DFT results

| Compound | Space group | System | Method | Result | measured |
|---|---|---|---|---|---|
| Cu2SnSiP4 | I-4 | - | MACE-MPA-0 (machine-learned potential) | single-crystal elastic constant C44 33.44 GPa; ν (Hill average) 0.345 | - |
| ordered Cd₀.₂Zn₀.₈S | R3m | on the lattice of CdZn4Se5 | HISS | computed Eg 2.80 eV | Cd0.2Zn0.8S (alloy, F-43m): band gap 3.25 eV (film, 190 nm, optical absorption) |
| V6SnSb | Pm-3 | - | HSEsol+SOC | near-Fermi-level density of states (DOS, window half-width ≈ 0.2 eV) 0.469 states/eV per atom | - |
| Cs₅AgO₂Te | P4/mmm | - | r2SCAN | ⟨ε∞⟩ 3.453; polarization-averaged long-wavelength refractive index 1.858 | - |